Calculated properties

In experiments on CdS (P63mc), the volume is 25.12 Å³/atom (diffraction). GGA-PBEsol gives hexagonal cadmium sulfide an average volume per atom of 24.8 Å³ per atom.

HSE06@PBE predicts that Li₂NbO₆Ta (R3̄, no. 148) has a computed VBM–CBM gap of 4.72 eV.

PET-OMat-S (machine-learned potential) predicts that Hf3ZrN4 (Cmmm) (+1.5% uniaxial strain along [001]) has a strain energy of 2.463 meV per atom and a σ (uniaxial, tension positive) of 4.457 GPa.

When Ag (cubic close-packed, Fm-3m) is measured, the density is 10.5 g/cm³. GGA-PBE gives bcc silver a ρ of 9.957 g/cc, a mean nearest-neighbor separation of 2.859 Å, an a-axis lattice constant of 3.301 Å and an average Ag-site bond length (8 nearest neighbors) of 2.859 Å.

r2SCAN+D4 gives ordered Mg₀.₅Zn₀.₅O (P3m1, no. 156) an average ε∞ of 3.743, a zero-frequency electronic refractive index (directional average) of 1.935 and a signed birefringence (nε − nω) of -0.026.

Measurements on LiNbO3 (R3c) find a volume of 10.62 Å³/atom (300 K, diffraction). MACE-MPA-0 (machine-learned potential) gives lithium niobate (P4mm, no. 99) an average volume per atom of 13.4 Å³ per atom.

PBE+D3(BJ) gives ordered WS₁.₅Se₀.₅ (Pmm2, no. 25) an average volume per atom of 18.0 Å³ per atom.

Experimentally, SiC (phase not stated) has a bulk modulus of 220 GPa (approximate). EDIP (force field) gives 8H-silicon carbide (started as P63mc) an incompressibility of 226 GPa.

GGA-PBE gives HgPb₆Te₈Zn (P2/m, no. 10) an average first-shell bond length around the Te site of 3.203 Å.

HSE06 gives a sheet of Bi2Sb4Se3Te6 (+2% biaxial strain in its plane) a computed VBM–CBM gap of 0.87 eV.

PBE+U predicts that FMnNa₂O₂ (C2/m, no. 12) has an average volume per atom of 11.7 Å³ per atom.

SevenNet-0 (machine-learned potential) gives BaHf₂O₆Sn (P4/mmm, no. 123) a lowest optical phonon frequency at Γ (imaginary shown as negative) of -154.3 cm^-1.

GFN1-xTB (tight binding) predicts that ordered Sn₀.₅Ge₀.₂₅Si₀.₂₅ (C2/m, no. 12) has an average volume per atom of 27.7 Å³ per atom.

GGA-PBE predicts that ordered Zr₀.₅Ti₀.₅O (P6̄, no. 174) has an average volume per atom of 11.8 Å³ per atom.

GGA-PBE gives scandium oxide (C2/m, no. 12) a lowest optical phonon frequency at Γ (imaginary shown as negative) of 99.23 cm^-1.

LDA gives BaNbO₆SrZr (P4mm, no. 99) (-1.2% biaxial strain in the (100) plane) a computed VBM–CBM gap of 0.00 eV.

GGA-PBEsol predicts that a sheet of CdTeMoO6 has an electron affinity χ of 4.81 eV.

GGA-PBEsol gives ZrCrSb2 (P-3m1) (remark: not the ground state) a ρ of 7.322 g/cc, a mean nearest-neighbor separation of 2.746 Å, an a-axis lattice constant of 3.978 Å, a lattice parameter c of 6.400 Å and an average Zr-site bond length (8 nearest neighbors) of 2.991 Å.

GGA-PBEsol gives a 2D slab of HfPtTe₈Zr₂ (remark: doubtful: it includes the strain energy of another functional's geometry) a ΔEf of -0.60 eV per atom.

PET-MAD-S 1.6 (machine-learned potential) predicts that Cu₂HfMgTe₄ (I4̄, no. 82) has a second-order elastic constant C44 of 15.72 GPa, a Poisson's ratio (Voigt–Reuss–Hill average) of 0.399, a longitudinal wave speed cL in a polycrystal of 3.275 km s⁻¹, a vt (polycrystal) of 1.344 km s⁻¹ and an elastic Debye temperature θD of 146.1 K.

When AlF7Na2Ni (phase not stated) is measured, the ordered moment is 1.1 μB (for Ni, 4.2 K, neutron diffraction). PBE+U predicts that AlF₇Na₂Ni weberite has a highest spin magnetic moment among all atomic sites of 1.840 μ_B.

GGA-PBEsol predicts that ordered Sc₀.₈In₀.₂N (R3̄m, no. 166) (+3% biaxial strain in the (0001) plane, other dimensions held) has a mean nearest-neighbor separation of 2.286 Å, a minimum first-shell distance around In of 2.342 Å and a longest In–X distance (X = first-shell neighbor) of 2.342 Å.

GGA-PBE predicts that NSc₃Tl (Pm3̄m, no. 221) has a Poisson's ratio (Voigt–Reuss–Hill average) of 0.199, a longitudinal wave speed cL in a polycrystal of 5.654 km s⁻¹, a vt (polycrystal) of 3.465 km s⁻¹ and an elastic Debye temperature θD of 435.2 K.

GGA-PBEsol predicts that NbO₆SbSn₂ (Pmm2, no. 25) has a ΔEf of -1.52 eV per atom.